Calculated properties

| crystal | symmetry | functional | result | measured |
|---|---|---|---|---|
| MgSiO3 | C2/m | r²SCAN | electronic permittivity 2.81; lowest optical vibration at Γ 155 cm⁻¹; highest vibration at Γ, with the longitudinal shift 1173 cm⁻¹ | MgSiO3 (Pbca): electronic permittivity = 2.69 (along b, 60 K, polarised infrared reflectance) |
| Al5N6 | Imm2 | r²SCAN | electronic permittivity 4.63; lowest optical vibration at Γ 74 cm⁻¹; highest vibration at Γ, with the longitudinal shift 2269 cm⁻¹ | - |
| MgAl2O4 | I-42m | r²SCAN | electronic permittivity 2.64; lowest optical vibration at Γ 281 cm⁻¹; highest vibration at Γ, with the longitudinal shift 895 cm⁻¹ | MgAl2O4 (Fd-3m): electronic permittivity = 3 (square of refractive index) |
| Mg4(BH4)(BO3)2F | P2 | r²SCAN | electronic permittivity 2.08 | - |
| CsSrI3 | Cmcm | r²SCAN | electronic permittivity 3.13; lowest optical vibration at Γ 27 cm⁻¹; highest vibration at Γ, with the longitudinal shift 152 cm⁻¹ | - |
| Na4InO2F3 | R-3m | r²SCAN | electronic permittivity 2.48; lowest optical vibration at Γ 71 cm⁻¹; highest vibration at Γ, with the longitudinal shift 535 cm⁻¹ | - |